Simulation summary

Ta<sub>3</sub>Ba<sub>2</sub>NaO<sub>10</sub> (space group P4/mmm)
functional: PBE
remark: doubtful: the cell is unstable against strain in DFT
elastic stiffness c11: 270.3 GPa
elastic stiffness c12: 37.70 GPa
elastic stiffness c13: 59.69 GPa
elastic stiffness c33: 92.15 GPa
elastic stiffness c44: -393.2 GPa

YSc<sub>2</sub>N<sub>3</sub> (space group Immm)
functional: PBE
polycrystalline shear modulus in the Voigt-Reuss-Hill approximation: 136.5 GPa
VRH-averaged elastic modulus E: 327.3 GPa

D019 SnV<sub>3</sub> (space group P6<sub>3</sub>/mmc)
functional: LAK
remark: doubtful: it includes the strain energy of another functional's geometry
formation energy: 0.01 eV atom⁻¹
experiment: SnV3 (cubic, Pm-3n): formation enthalpy = -66.9 kJ/mol (298 K)

Co<sub>7</sub>Rh (space group C2/m)
functional: PET-OMat-S (machine-learned potential)
B<sub>0</sub>: 165 GPa

Al<sub>6</sub>Pt<sub>6</sub>W (space group Cm), -3% (001) biaxial strain, out-of-plane dimension fixed
functional: AM05
average DOS within approximately ±0.4 eV of the Fermi level: 0.387 states/eV per atom

pyrargyrite Ag<sub>3</sub>SbS<sub>3</sub>, +2.4% (0001) biaxial strain, out-of-plane dimension fixed
functional: LDA
mean NN distance: 2.412 angstrom
d<sub>min</sub>(Ag–first shell): 2.396 angstrom
largest Ag–ligand distance in the first coordination shell: 2.637 angstrom

Ti<sub>2</sub>ZrHfSi<sub>4</sub> (space group Pm), uniaxially strained by +3% along [001], zero transverse strain
functional: PBE
mean NN distance: 2.558 angstrom
d<sub>min</sub>(Hf–first shell): 2.675 angstrom
largest Hf–ligand distance in the first coordination shell: 2.889 angstrom

FeAlO<sub>3</sub> (space group R3c)
functional: SCAN
remark: not the ground state
largest local magnetic moment (spin contribution): 4.143 μ_B

In<sub>2</sub>TeS (space group Fmmm), -1% (100) biaxial strain
functional: r2SCAN
mean atomic volume: 29.7 Å³ per atom

GaMg<sub>3</sub>P (space group Pm-3m)
functional: PBEsol
minimum optical phonon frequency ω<sub>min</sub> at the Γ point (imaginary modes negative): -90.47 cm^-1

paraelectric NbLiO<sub>3</sub> (space group R-3c)
functional: PET-OMat-S (machine-learned potential)
mean atomic volume: 11.1 Å³ per atom
experiment: volume = 10.29 Å³/atom (diffraction)

NaIO<sub>2</sub>H<sub>2</sub> (space group Cmcm)
functional: LAK
remark: doubtful
average electron effective mass: 0.67 m0

Nb<sub>4</sub>LiNa<sub>3</sub>O<sub>12</sub> (space group C2), +1.5% (001) biaxial strain, out-of-plane dimension fixed
functional: PET-MAD-S 1.6 (machine-learned potential)
E<sub>strained</sub> − E<sub>unstrained</sub>: 4.774 meV atom⁻¹
mean biaxial stress (tension positive): 3.744 GPa

SnZr<sub>3</sub>S<sub>8</sub> (space group Imm2)
functional: PBE+D3(BJ)
average DOS within approximately ±0.4 eV of the Fermi level: 0.223 states/eV per atom

NiK<sub>2</sub>F<sub>6</sub> (space group Fm-3m), constrained to the Rb<sub>2</sub>NiF<sub>6</sub> lattice
functional: PBE
mean NN distance: 2.094 angstrom
mean distance d<sub>avg</sub> of the 12 nearest atoms from the K site: 3.070 angstrom

Au3CuSn4 (space group P2/m), +3% uniaxial strain along [001]
functional: r2SCAN
average DOS within approximately ±0.2 eV of the Fermi level: 0.330 states/eV per atom
E<sub>strained</sub> − E<sub>unstrained</sub>: 2.180 meV atom⁻¹
axial stress under uniaxial loading (tensile positive): 1.181 GPa

Co<sub>2</sub>RuSi<sub>6</sub> (space group Immm)
functional: PBEsol
mean atomic volume: 13.2 Å³ per atom

VTiHfN<sub>3</sub> (space group P3m1), under an applied pressure of 16 GPa
functional: PET-MAD-S 1.6 (machine-learned potential)
mean atomic volume: 9.4 Å³ per atom

Hg<sub>6</sub>S<sub>3</sub>Te<sub>2</sub>Se (space group P31m)
functional: Stillinger-Weber (force field)
mean atomic volume: 28.2 Å³ per atom

SnSi<sub>3</sub>O<sub>8</sub> (space group C2/m), -0.5% (100) biaxial strain
functional: r2SCAN
unit-cell parameter a: 8.602 angstrom
b-axis length: 5.637 angstrom
lattice constant c: 4.325 angstrom
crystal density: 5.243 g cm⁻³
mean NN distance: 1.798 angstrom
d<sub>min</sub>(Si–first shell): 1.756 angstrom

Nb<sub>2</sub>RbO<sub>5</sub> (space group Cmmm), -0.75% (001) biaxial strain
functional: PET-MAD-S 1.6 (machine-learned potential)
mean atomic volume: 12.6 Å³ per atom

fluorite-type NiSi<sub>2</sub>
functional: MS2
mean atomic volume: 13.2 Å³ per atom
experiment: volume = 13.17 Å³/atom (diffraction)

Zn<sub>3</sub>CdO<sub>4</sub> (space group Amm2)
functional: rSCAN
harmonic average of the effective mass of holes over crystal directions: 0.406 m0

cubic WO<sub>3</sub>, +0.5% (001) biaxial strain
functional: PBE
mean atomic volume: 13.9 Å³ per atom
experiment: unstrained WO3 (P21/c): volume = 13.24 Å³/atom (diffraction)

Co<sub>4</sub>Sc<sub>4</sub>Ge<sub>5</sub>Si<sub>2</sub> (space group I4/mmm)
functional: PBE
unit-cell parameter a: 13.14 angstrom
lattice constant c: 5.190 angstrom

Mn<sub>4</sub>N (space group P-43m)
functional: PET-OMat-S (machine-learned potential)
remark: without LO-TO splitting
highest-frequency Γ mode without LO–TO splitting: 590 cm^-1

GeSi<sub>2</sub> (space group I-4m2), +1% (001) biaxial strain, out-of-plane dimension fixed
functional: HSE06
calculated lowest direct band-gap energy E<sub>dir</sub>: 1.108 eV

orthorhombic PtSi (space group Pnma)
functional: PBEsol
mean atomic volume: 14.9 Å³ per atom
experiment: volume = 14.79 Å³/atom (diffraction)

PtZrSe<sub>4</sub> (space group P2/m), [001]–[010] shear strain: +2.25%
functional: SevenNet-0+D3(BJ) (machine-learned potential)
E<sub>strained</sub> − E<sub>unstrained</sub>: 0.492 meV atom⁻¹
shearing stress (τ): 0.319 GPa

Al3InP4 (space group P-43m), -0.5% biaxial strain in the (001) plane
functional: GLLB-SC
average electron effective mass: 0.37 m0

ZnCd<sub>2</sub>STe<sub>2</sub> (space group P3m1)
functional: MACE-MPA-0+D3(BJ) (machine-learned potential)
mean atomic volume: 29.7 Å³ per atom

CoRu<sub>5</sub>NbTa (space group Immm), uniaxially strained by -3% along [100]
functional: PBEsol
average DOS within approximately ±0.2 eV of the Fermi level: 1.126 states/eV per atom